First-principles data

Co4HfZrSi4 in Cmmm, +3.6% shear strain between [010] and [100] by DFT (PBE) => density of states within about 0.2 eV of the Fermi level 0.508 states/eV per atom, energy relative to the unstrained cell 6.293 meV/atom, shear stress 4.149 GPa
TaNiAl₂ in I-4m2, #119, -1.5% uniaxial strain along [001] by DFT (PBE) => density of states within about 0.2 eV of the Fermi level 0.778 states/eV per atom, mean Fermi velocity 3.193 10⁵ m/s, energy relative to the unstrained cell 1.574 meV/atom, uniaxial stress, positive in tension -2.076 GPa
BaZrAl₈ in C2/m, #12 by DFT (PBEsol) => density of states within about 0.2 eV of the Fermi level 0.397 states/eV per atom
TaNbAsP in Imm2 by DFT (PBE) (remark: doubtful: the k-mesh, or the interpolation on it, may be too coarse) => density of states within about 0.2 eV of the Fermi level 0.160 states/eV per atom, mean Fermi velocity 3.280 10⁵ m/s
ZrS in P63/mmc by DFT (PBEsol) (remark: doubtful) => density of states within about 0.2 eV of the Fermi level 0.360 states/eV per atom, mean Fermi velocity 4.451 10⁵ m/s
rock-salt CdTe by DFT-LDA => density of states within about 0.2 eV of the Fermi level 0.447 states/eV per atom, mean Fermi velocity 6.155 10⁵ m/s
CdHgPF in P-6m2, #187 by DFT-LDA => density of states within about 0.2 eV of the Fermi level 0.137 states/eV per atom
HfCo₃Al₂ in P6/mmm, #191 by DFT (PBE) => density of states within about 0.2 eV of the Fermi level 0.833 states/eV per atom, spin polarisation near the Fermi level -35.83 %, largest spin moment on one atom 0.247 μB
rock-salt BP by DFT (r2SCAN) => density of states within about 0.2 eV of the Fermi level 0.350 states/eV per atom, mean Fermi velocity 11.70 10⁵ m/s, energy relative to the wurtzite structure 1209 meV/atom
marcasite FeTe₂ by DFT (PBEsol) => density of states within about 0.2 eV of the Fermi level 0.113 states/eV per atom
Nb2CrSe4 in C2/m, +2% uniaxial strain along [100] by GFN1-xTB (tight binding) => density of states within about 0.2 eV of the Fermi level 1.732 states/eV per atom, energy relative to the unstrained cell 2.516 meV/atom, uniaxial stress, positive in tension 2.390 GPa
TaNiSi₂ in P4/mmm, #123 by DFT (PBE) => density of states within about 0.2 eV of the Fermi level 0.602 states/eV per atom
ZrCo3B2 in P6/mmm, +2% uniaxial strain along [11-20] by DFT (PBEsol) => density of states within about 0.2 eV of the Fermi level 0.539 states/eV per atom, uniaxial stress, positive in tension 5.990 GPa
hcp Co in P6₃/mmc, #194, +1.6% biaxial strain in the (0001) plane, other dimensions held by DFT (r2SCAN) => density of states within about 0.2 eV of the Fermi level 0.795 states/eV per atom, mean Fermi velocity 3.546 10⁵ m/s, spin polarisation near the Fermi level -67.50 %, largest spin moment on one atom 1.911 μB, mean in-plane stress, positive in tension 8.610 GPa; vs lab value: unstrained Co (P63/mmc): ordered moment = 1.71 μB (powder, for Co)
CaPdH₃ in Pm-3m, #221, on the lattice of CaNiH3 by DFT (PBEsol) (remark: doubtful) => density of states within about 0.2 eV of the Fermi level 0.129 states/eV per atom
NaHgP in P6₃mc, #186, on the lattice of NaSnP by DFT (PBE) => density of states within about 0.2 eV of the Fermi level 0.592 states/eV per atom, elastic constant C11 -1.70 GPa, elastic constant C12 -15.31 GPa, elastic constant C13 24.20 GPa, elastic constant C33 16.95 GPa, elastic constant C44 1.02 GPa